| Compound | Symmetry | System | Theory | Remark | Result | experiment |
|---|---|---|---|---|---|---|
| BiNa | #123 | (110) surface plane, 4.8-Å-thick slab | PBE+D3 | - | electron work function 2.84 eV | - |
| ordered Ga0.6Al0.4P | #160 | (11-20) surface plane, 5.8-Å-thick slab | DFT-PBE | - | E_vac − E_VBM 5.55 eV | - |
| Al4Co | #166 | (10-11) surface plane, 9.8-Å-thick slab | PW91 | - | density of electronic states g(E) within roughly 0.2 eV on either side of the Fermi level 0.603 states/eV per atom; electron spin polarization in an energy window around EF -6.55 %; largest local magnetic moment (spin contribution) 0.799 μB | - |
| TaMoSe2Te2 | P3m1 | I substituting for Te (next to 3 Ta), 1 in 8 | r2SCAN+D3(BJ) | doubtful | average nearest-neighbor distance at the 3-coordinate dopant site 2.841 Å | - |
| C | #227 | (110) surface plane, 3.8-Å-thick slab passivated with hydrogen | HSE06@PBE | - | computed Eg 3.59 eV | bulk C (diamond II, Fd-3m): band gap 5.47 eV |
| GaHf2Sb3 | #115 | W_Hf, 12.5% W doping | DFT-PBE | - | density of electronic states g(E) within roughly 0.4 eV on either side of the Fermi level 0.366 states/eV per atom | - |
| ordered AlAs0.25Sb0.75 | #160 | (11-20) surface plane, 6.4-Å-thick slab | DFT-PBEsol | - | E_surf 0.66 J m⁻² | - |
| zinc-blende CdTe | F-43m | (110) surface, 7.0 Å film | PW91 | - | E_vac − E_VBM 5.31 eV | ionisation energy 5.78 eV ((110) face, photothreshold) |
| AsIn3P2 | #44 | (010) surface plane, 19.2-Å-thick slab | DFT-HSE06 | - | electron affinity (EA) 4.14 eV | - |
| AgF2Li | #122 | Zn_Li, site fraction 1/8 | DFT-PBE | - | substitutional energy 2.34 eV | - |
| As2CuO8Zn2 | #2 | - | PET-OMat-S+D3(BJ) (machine-learned potential) | - | average volume per atom 12.2 Å³/atom | volume 12.06 Å³/atom (diffraction) |
| scheelite LaNbO4 | - | V_O^{0}, 24-atom supercell, referenced to the pure elements | DFT (LDA) | doubtful: it includes the strain energy of another functional's geometry | energy of formation 6.58 eV | - |
| Ge2LaPd2 | #139 | Zr_La, site fraction 1/5 | LAK | - | density of electronic states g(E) within roughly 0.4 eV on either side of the Fermi level 0.485 states/eV per atom | - |
| fluorite-type F2Sr | - | (110) surface plane, 6.1-Å-thick slab | DFT-PBEsol | - | electron affinity (EA) 0.92 eV | - |
| δ-Al3Ni2 | #164 | - | DFT-PBE | - | density of electronic states g(E) within roughly 0.2 eV on either side of the Fermi level 0.270 states/eV per atom | - |
| HfSnS4 | C2/m | - | PBE+D3(BJ) | - | lattice parameter a 13.12 Å; cell length b 3.624 Å; unit-cell parameter c 6.358 Å; ∠(a, c) of the conventional cell 117.8 deg | - |
| GaAl3N4 | Pm | Cd substituting for Al (site 1 of 3), 1 in 12 | DFT-r2SCAN | - | substitutional energy 6.14 eV | - |
| CoPtSi4 | #166 | Pt_i^{0}, 24-atom supercell, referenced to the pure elements | DFT-PBEsol | - | energy of formation 2.14 eV | - |
| IrRu | #187 | V_Ru^{0}, 36-atom host supercell | DFT (LDA) | - | average outward displacement of the defect's nearest neighbors -0.014 Å; max. displacement of host atoms 0.043 Å | - |
| Mo3ReS4Sb2 | #6 | - | MACE-MPA-0 (machine-learned potential) | - | E_f -0.45 eV/atom | - |
| vacancy-ordered double perovskite Cl6Cs2Sn | #225 | V_Cs^{0}, 36-atom host supercell | r2SCAN+D3(BJ) | - | largest local magnetic moment (spin contribution) 0.038 μB | - |
| AuCuLi4Sb2 | #160 | - | DFT-r2SCAN | - | E_f -0.53 eV/atom | - |
| CdZn3SO3 | Pm | Ag substituting for Cd, under +1.5% of biaxial strain in the (001) plane (on the ordered crystal's own axes), 1 in 4 | DFT-PBE | doubtful: it includes the strain energy of another functional's geometry | substitutional energy 2.28 eV | - |
| CuGaS2 | #156 | - | DFT (LDA) | - | computed Eg 0.00 eV | CuGaS2 (chalcopyrite, I-42d): band gap 2.43 eV |